Simulation summary

Cu4ScGa3O8 (P-3m1, No. 164)
functional: DFT-PBEsol
electron band mass: 0.50 m0

Cd3Mg3S5Te (P3m1, No. 156)
functional: PET-OMat-S (machine-learned potential)
C44: 14.97 GPa
Poisson's ratio (Voigt–Reuss–Hill average): 0.347
longitudinal sound speed in the polycrystalline material: 4.375 km/s
transverse wave speed cT in a polycrystalline solid: 2.115 km/s
θD^el: 238.7 K

α-WO3 (P4/nmm, No. 129), ε_biax = -3% in the (001) plane
functional: DFT-r2SCAN
strain energy: 35.55 meV per atom
mean in-plane stress σ∥ (positive = tensile): -12.62 GPa

BaTiTe3 (P63/mmc, No. 194)
functional: MS2
remark: doubtful: it includes the strain energy of another functional's geometry
heat of formation: -1.14 eV/atom

MgSeO4 (Cmcm, No. 63)
functional: PBE+D3(BJ)
calculated direct band gap: 3.044 eV

CsRbLi4Cl6 (C2/m, No. 12), ε_biax = +1% in the (001) plane
functional: HSE06@PBE
calculated band gap: 6.36 eV

AlSb (F-43m, No. 216)
functional: HSE06@PBE
calculated band gap: 1.75 eV
measured: band gap 1.58 eV (sphalerite, 300 K, indirect)

dyscrasite (Ag3Sb) (Pmm2, No. 25), ε_biax = +0.5% in the (001) plane
functional: PET-OMAD-S (machine-learned potential)
strain energy: 0.226 meV per atom
mean in-plane stress σ∥ (positive = tensile): 0.382 GPa

Zr2CSi (Pmm2)
functional: DFT-PBE
calculated band gap: 0.00 eV

BiFe2AlO6 (R3, No. 146)
functional: DFT-PBE
direction-averaged hole mass mh (harmonic mean): 1.528 m0
max. atomic spin moment ms: 3.530 μB

NaLiNb2O6 (R3, No. 146)
functional: DFT-PBEsol
calculated direct band gap: 3.156 eV

CoVSe4 (Cmmm, No. 65), at 5 gigapascals
functional: DFT (LDA)
mean atomic volume: 17.4 Å³/atom

monoclinic BaBiO3 (C2/m), +0.5% uniaxial strain along [010]
functional: PET-OMAD-S (machine-learned potential)
mean atomic volume: 16.4 Å³/atom
measured: unstrained BaBiO3 (C2/m): volume 16.42 Å³/atom (diffraction)

PbC2O4 (P-1, No. 2), ε_biax = -1% in the (001) plane
functional: rev-vdW-DF2
longest center-to-vertex distance in the C coordination polyhedron: 1.276 Å
εzz (z normal to the (001) plane): 1.223 %

zinc-blende ZnSe (F-43m), +2% biaxial strain in the (111) plane
functional: TASK
calculated direct band gap: 2.462 eV
measured: unstrained ZnSe (F-43m): band gap 2.8 eV (bulk)

Sc2Bi2As3Cl3 (C2/m, No. 12)
functional: PBE+D3(BJ)
mean atomic volume: 26.4 Å³/atom